First-principles data

The (105) surface plane of T′-praseodymium cuprate was studied in r2SCAN+U+rVV10 (remark: may be polar), where its surface energy σ equals 1.35 J/m2.

Within r2SCAN+rVV10, the (01-13) surface plane of Ca2SeS (P3m1) (remark: may be polar) is found to have a surface energy σ of 0.93 J/m2.

Within r²SCAN, Ti3Ga2N2 (P63/mmc) is found to have a shear modulus of elasticity of 98 GPa and a Young's modulus of 244 GPa.

Within r²SCAN, the (112) surface plane of YMoN2 (Pnma) is found to have a surface energy σ of 1.86 J/m2.

Within r2SCAN+U, Sr2V3O9 (Cc) is found to have a shear modulus of elasticity of 40 GPa and a Young's modulus of 104 GPa.

monoclinic double perovskite La2MgHfO6 was studied in r²SCAN, where its heat of formation equals -3.63 eV atom⁻¹.

In3AlP4 (P-43m) was studied in HSE, where its theoretical band-gap energy equals 2.02 eV. Experiment gives In3AlP4 (alloy, P63mc) a band gap of 2.05 eV (nanostructure, 300 K, cathodoluminescence).

Li8CdSn4Te3S10 (C2) was studied in the study of doping limits (r2SCAN, against HSE06's band edges), where its n-type pinning energy below the CBM equals 1.03 eV.